Calculated properties

r2SCAN gives cubic Ba2ZnUO6 [No. 225] a net magnetization of 0.00 μB per atom.

r2SCAN predicts that Nb2SiO5 [P-1] has a theoretical density of 5.49 g/cm^3, an energy above the lowest-energy combination of other phases of 73 meV atom⁻¹ and a cohesive energy (E_coh) of 6.64 eV per atom.

r2SCAN gives orthorhombic In2O [No. 74] a volume per atom of 22.4 Å³/atom.

r2SCAN gives orthorhombic BaMnSbSe4 [No. 58] an E_f of -1.05 eV per atom.

r2SCAN predicts that SrAu5Al2As [P4/mmm] has a net magnetization of 0.00 μB per atom.

r2SCAN gives hexagonal MgMoN2 [No. 187] a volume per atom of 9.8 Å³/atom. As measured, MgMoN2 (P63/mmc) has a volume of 9.68 Å³/atom (298 K, diffraction).

PBEsol+DMFT at 600 K with a fixed double counting, paramagnetic predicts that hexagonal NiPd5 [No. 187] (double counting: fixed, bands: pbesol, kelvin: 600) has a band gap of the paramagnetic state from DMFT of 0.0 eV, a m*/m_DFT from DMFT of 1.52, a DMFT Sommerfeld coefficient Cel/T per formula unit of 47.8 mJ/(mol K²), a DMFT long-time local moment along one axis in the paramagnetic state, maximum over sites of 0.65 Bohr magnetons and a largest unscreened (instantaneous) local moment along one axis within DMFT of 1.09 Bohr magnetons.

PBEsol gives tetragonal MgNi2Pd9Te2 [No. 123] a compression modulus of 152 GPa.

r2SCAN predicts that ThC [C2/m] (remark: with spin-orbit coupling) has an energy above the lowest-energy combination of other phases of 55 meV atom⁻¹.

HSE06 predicts that triclinic Al4Si13O32 [No. 1] has a calculated band gap Eg of 6.68 eV.

r2SCAN+rVV10 predicts that monoclinic Y2ZrGeTe6 [No. 12] has an E_f of -1.11 eV per atom.

diffusion Monte Carlo on cohesion (with LDA's fixed nodes) gives TeSeO4 [Pmc21] a DMC cohesive energy of 3.38 eV per atom.